Ta, (001) surface slab, ~10 Å thick, outermost Ta replaced by Au / SCAN / work function: 5.11 eV
ZrTiSi2 [P21/m], (010) surface, 7.4 Å film / PW91 (remark: doubtful: it includes the strain energy of another functional's geometry) / specific surface energy: 1.79 J/m^2
Li₃In [Fm-3m, #225], (110) slab, 4.7-Å-thick slab / PBE (remark: doubtful) / density of electronic states g(E) within roughly 0.2 eV on either side of the Fermi level: 0.447 states/eV per atom
Pt3Se4Te2 [C2/m] / MACE-MPA-0 (machine-learned potential) / compression modulus: 47 GPa
Ti2HfSnS8 [C222] / PET-OMAD-S (machine-learned potential) (remark: doubtful: the cell and its end members may not have kept one structure) / E_mix (ref. TiSnS₄ and TiHfS₄, both I-4m2): 12.27 meV/atom
Sn2Ge3SeTe4 [Cm] / PBE / compression modulus: 29 GPa
TaSi₂C₂Sn [P3m1, #156], (11-20) slab, 9.3-Å-thick slab / PET-OMat-S (machine-learned potential) / specific surface energy: 1.53 J/m^2
In3GaO6 [R3], F substituting for O (site 2 of 2), 1 in 24 / PBE / length of lattice vector a: 5.469 Å / lattice parameter c: 14.52 Å / average nearest-neighbor distance at the 4-coordinate dopant site: 2.321 Å / volume change per atom: 1.593 %
HfSiC₂ [P3m1, #156] / LDA / length of lattice vector a: 3.334 Å / lattice parameter c: 5.284 Å / ρ: 7.527 g/cm3 / average nearest-neighbor distance: 1.934 Å / mean bond length at the Si site for 4-fold coordination: 1.952 Å
CaF2-type PtAl₂ / MEAM (force field) / average volume per atom: 17.6 Å³ per atom; vs measured: volume 17.20 Å³/atom (diffraction)
InAl2As2Sb [Imm2] / r2SCAN / length of lattice vector a: 4.207 Å / unit-cell parameter b: 4.234 Å / lattice parameter c: 17.95 Å
SnC3Si8 [C222] / PET-OMat-S (machine-learned potential) / average volume per atom: 15.8 Å³ per atom
L12 NbZn₃, V_Nb⁰, 32 atoms/cell / PBEsol / density of electronic states g(E) within roughly 0.4 eV on either side of the Fermi level: 0.410 states/eV per atom
PtS₂, nanosheet / HSE06@PBE / electron affinity χ: 4.37 eV
Li₂CO₃ [C2/m, #12] / PBE / ρ: 2.168 g/cm3 / average nearest-neighbor distance: 1.556 Å / length of lattice vector a: 8.696 Å / unit-cell parameter b: 4.894 Å / lattice parameter c: 5.429 Å / conventional unit-cell parameter β: 101.6 °; vs measured: Li2CO3 (C2/c): density 2.11 g/cm³ (273 K)
Mg₂CdZnTe₂O₂ [Pm, #6] / PBEsol / compression modulus: 61 GPa
In₂AlAs₂Sb [Imm2, #44], (100) slab, 4.4-Å-thick slab / r2SCAN / electron affinity χ: 3.69 eV
VO₂, (001) surface slab, ~7 Å thick, outermost V replaced by Ti / PBE / work function: 3.85 eV
Al₅GaAs₆ [P31m, #157], (10-10) slab, 18.2-Å-thick slab / HSE06@PBE / ionisation energy: 5.60 eV
Ge₂SnSiO₈ [P1, #1], Si_Ge⁰ (site 1 of 2), 36-atom supercell, elemental reference states / MACE-MPA-0 (machine-learned potential) / defect formation enthalpy ΔHf: -3.44 eV
MnPt₂Ni₉ [P2/m, #10] / PBEsol / density of electronic states g(E) within roughly 0.4 eV on either side of the Fermi level: 1.373 states/eV per atom / DOS spin polarization near EF: -33.84 % / maximum site-projected spin moment: 3.081 Bohr magnetons
HfSnS2Se2, sheet / PBE (remark: doubtful) / work function: 5.99 eV
IrPtSi₂ [Pmn2₁, #31], Ge_Si (site 1 of 2), substituted fraction x = 1/16 / PBE / density of electronic states g(E) within roughly 0.4 eV on either side of the Fermi level: 0.162 states/eV per atom
beta-GaAlO₃ [C2/m, #12] / HSE06 / calculated maximum bandgap in the neighbourhood of the Fermi energy: 4.794 eV / calculated energy gap between occupied and unoccupied states: 4.794 eV; vs measured: GaAlO3 (alloy, R-3c): band gap 6.45 eV (film, XPS energy-loss onset)
Sn, (110) surface slab, ~12 Å thick, outermost Sn replaced by Si / LDA / density of electronic states g(E) within roughly 0.2 eV on either side of the Fermi level: 0.733 states/eV per atom
Ag₂Cu₂Al [I4mm, #107] / PBEsol / calculated bandgap energy: 0.00 eV
A15 Ti3Ir [Pm-3n], Pt substituting for Ir, 1 in 8 / PBE / ΔE_sub: -0.33 eV
KAlF₄ [I-4m2, #119] / PBE+D3(BJ) / ΔEf: -3.33 eV atom⁻¹
NbW₂CN₂ [C2, #5], Nᵢ⁰, 24-atom supercell, elemental reference states / r2SCAN+D3(BJ)-ATM+SOC (remark: doubtful: it includes the strain energy of another functional's geometry) / defect formation enthalpy ΔHf: 4.59 eV
WN [P63/mmc], Mn substituting for W (site 1 of 2), 1 in 16 / PBEsol / density of electronic states g(E) within roughly 0.4 eV on either side of the Fermi level: 0.369 states/eV per atom / DOS spin polarization near EF: 10.90 % / total spin magnetic moment of the cell: 2.835 Bohr magnetons / maximum site-projected spin moment: 2.934 Bohr magnetons
AuAlSn2 [P-3m1] / MACE-MPA-0 (machine-learned potential) / average volume per atom: 23.9 Å³ per atom
NbN, (11-20) surface slab, ~7 Å thick, outermost Nb replaced by V / optB86b-vdW / magnetization M: 0.29 μB per atom